Ti9Al3CN2 (No. 164) by DFT (PBEsol) -> cell volume per atom 13.8 A^3/atom
CaCdOS (No. 186), +1% uniaxial strain along [0001] by SCAN -> cell volume per atom 19.6 A^3/atom
ordered In0.2Al0.8As0.2P0.2Sb0.6 (No. 1) by HSE06 hybrid DFT -> cell volume per atom 26.9 A^3/atom
cadmium gallium bismuth selenide (CdGa4Bi4Se) (No. 160) by DFT (PBEsol) -> cell volume per atom 31.1 A^3/atom
As2Sb2Te3 (No. 166) by r2SCAN+rVV10 -> cell volume per atom 28.6 A^3/atom
SnZn4S3Se2 (No. 44) by DFT (PBEsol) -> cell volume per atom 22.7 A^3/atom
Fe2CoPt (I4/mmm) by PET-OMat-S (machine-learned potential) -> cell volume per atom 12.7 A^3/atom
HfZrMoTiO8 (No. 16), +0.8% uniaxial strain along [010] by MACE-MPA-0+D3(BJ) (machine-learned potential) -> cell volume per atom 10.9 A^3/atom
ordered Al0.75Ga0.25GeSe (No. 166) by HSE06+D3 -> cell volume per atom 25.0 A^3/atom
Li4HF3 (No. 221) by WC -> cell volume per atom 8.2 A^3/atom
U-Fe-Ga compound UFeGa (No. 189), +0.8% uniaxial strain along [0001] by DFT (PBEsol) -> cell volume per atom 15.6 A^3/atom
lead titanium tin oxide (PbTi2SnO6) (No. 225) by r2SCAN meta-GGA -> cell volume per atom 12.1 A^3/atom
Lu-Zr-In compound LuZr4In (No. 65) by PET-MAD-S 1.6 (machine-learned potential) -> cell volume per atom 23.7 A^3/atom
C10H8Cl2F2N2Pt (No. 2) by PET-OMAD-S+D3(BJ) (machine-learned potential) -> cell volume per atom 11.3 A^3/atom [expt.: volume = 11.95 Å³/atom (150 K, diffraction)]
YRu3B2 (P6/mmm) by r2SCAN meta-GGA -> cell volume per atom 13.1 A^3/atom [expt.: volume = 13.13 Å³/atom (diffraction)]
copper indium iodide (CuInI4) (No. 12), at 8 GPa by rev-vdW-DF2 -> cell volume per atom 27.1 A^3/atom
FeS6F2 (No. 2), no spin by r2SCAN+rVV10 -> cell volume per atom 16.8 A^3/atom
Ti3Cu2Al4 (C2/m) by r2SCAN meta-GGA -> cell volume per atom 15.0 A^3/atom
PdSnTeSe3 (No. 4), -2% uniaxial strain along [010] by DFT (PBEsol) -> cell volume per atom 24.7 A^3/atom
SrCaP4 (C2), at 2 GPa by DFT (PBEsol) -> cell volume per atom 20.5 A^3/atom
tantalum titanium carbide (TaTi2C2) (No. 194) by DFT (PBEsol) -> cell volume per atom 12.5 A^3/atom
C26H16 (P-1), at 0.5 GPa by r2SCAN+D3(BJ) -> cell volume per atom 8.5 A^3/atom [expt.: C26H16 (P-1) at ambient pressure: volume = 9.28 Å³/atom (123 K, diffraction)]
Hf-Ti-Mo compound Hf4TiMo (No. 38), at 4 GPa by HSE06 hybrid DFT -> cell volume per atom 19.9 A^3/atom
rhenium oxide (ReO3) (No. 191) by r2SCAN meta-GGA -> cell volume per atom 10.3 A^3/atom [expt.: ReO3 (Pm-3m): volume = 13.02 Å³/atom (diffraction)]